HSE06 gives Cd1 Li2 Se4 U1 (P2/m) a computed bandgap energy of 2.12 eV. HSE06 gives C22H16CuN10O6 (P-1) a computed bandgap energy of 3.07 eV. HSE06 gives Bi2 Hf1 Mg1 Pt2 (I-42d) a computed bandgap energy of 0.00 eV. HSE06 gives Zr3N4 (Pnma) a computed bandgap energy of 1.98 eV. In experiments on it, the band gap is 1.8 eV (optical absorption). r2SCAN predicts that Ce2 K1 N3 (P63/mmc) has a computed bandgap energy of 1.39 eV. HSE06 gives H1 O6 P2 Tl1 (P-1) a computed bandgap energy of 5.58 eV. HSE06 gives C13H15IO4 (P1) a computed bandgap energy of 4.77 eV. r2SCAN gives Cr1 Ni6 Sn1 (P4/mmm) a computed bandgap energy of 0.00 eV. HSE06 gives Nb1 O8 Sb3 (Pc) a computed bandgap energy of 3.14 eV. HSE06 predicts that C10H9NO3 (P-1) has a computed bandgap energy of 4.80 eV. HSE06 predicts that Ag2 O7 Ru2 (Fd-3m) has a computed bandgap energy of 0.00 eV. GW (G0W0@r²SCAN) gives Ba(OH)I·4H2O (P-1) a computed bandgap energy of 6.38 eV. HSE06 predicts that Cs3 I4 N1 O3 Zn1 (Pnma) has a computed bandgap energy of 4.47 eV. HSE06 gives Bi1 Li2 O6 Pa1 (R-3) a computed bandgap energy of 3.27 eV. HSE06 predicts that Bi3 Br2 Li1 O4 (Amm2) has a computed bandgap energy of 3.34 eV. HSE06 predicts that In2 O5 V1 (Pna21) has a computed bandgap energy of 2.13 eV. HSE06 gives CsRbZrF6 (P-31c) a computed bandgap energy of 8.79 eV. HSE06 predicts that As2 Ba1 Mg1 Sr1 (Cmc21) has a computed bandgap energy of 1.51 eV. r2SCAN gives Ce1 S1 Se1 (Immm) a computed bandgap energy of 0.00 eV. HSE06 gives Ca2 N4 Pa1 Y1 (P2/m) a computed bandgap energy of 2.18 eV. HSE06 predicts that Ce1 O6 Te2 (P21/c) has a computed bandgap energy of 2.74 eV. HSE06 predicts that Br4 Cl1 Rb5 (I4/mmm) has a computed bandgap energy of 5.57 eV. HSE06 gives Ni2In-type strontium hydride a computed bandgap energy of 2.17 eV. HSE06 gives BaMn3(CO3)4 (R32) a computed bandgap energy of 5.29 eV.